DFT results

formula & symmetry & system & method & remark & result & experiment \\
\hline
WC-type ZrS & - & - & DFT (PBE) & - & V/N 17.9 A^3/atom & ZrS (P4/nmm): volume = 19.88 Å³/atom (diffraction) \\
ZnGa$_{2}$As$_{2}$ & Cmmm, No. 65 & - & r2SCAN meta-GGA & doubtful: the k-mesh, or the interpolation on it, may be too coarse & density of states N(E) averaged over approximately E$_{F}$ ± 0.2 eV 0.365 states/eV per atom & - \\
Ge$_{5}$Si & P3m1, No. 156 & - & DFT (PBEsol) & - & V/N 22.4 A^3/atom & - \\
ordered W$_{0.5}$Mo$_{0.5}$SSe & P3m1, No. 156 & at 2 GPa & PBE+D3(BJ) & - & computed minimum direct energy gap 1.279 eV & W0.5Mo0.5SSe (alloy, P63/mmc): optical gap = 1.74 eV (nanostructure, UV-Vis absorbance) \\
fluorite-type CrH$_{2}$ & - & - & r2SCAN meta-GGA & not the ground state; doubtful & V/N 6.8 A^3/atom & - \\
Ta$_{3}$N$_{5}$ & Cmcm, No. 63 & -1% biaxial strain in the (001) plane & PET-MAD-S 1.6+D3(BJ) (machine-learned potential) & - & E(ε) − E(0) 3.761 meV atom⁻¹; mean biaxial stress (tension positive) -4.786 GPa & - \\
beta′-NbRu & - & +2.4% uniaxial strain along [110] & DFT (PBEsol) & - & V/N 15.5 A^3/atom & unstrained NbRu (P4/mmm): volume = 15.21 Å³/atom (diffraction) \\
CoFe & R-3m & - & WC & - & density of states N(E) averaged over approximately E$_{F}$ ± 0.2 eV 1.456 states/eV per atom; average v$_{F}$ 2.634 10⁵ m/s; spin polarization ratio near the Fermi energy -7.07 %; maximum spin magnetic moment on a single atom 2.198 μ_B & Fe0.5Co0.5 (alloy): ordered moment = 2.9 μB (for Fe, neutron diffraction) \\